First-principles data

Crystal  Symmetry  Functional  Volume [Å³/atom]  measured
diamond-cubic germanium  Fd-3m  GFN1-xTB (tight binding)  24  volume 22.63 Å³/atom (diffraction)
In2Al4P3As3  Cm  PBE  24  -
NiPtTi2Si2  Pmn21  PET-OMat-S (machine-learned potential)  14  -
Mg2Ag  P63/mmc  PET-OMAD-S (machine-learned potential)  20  -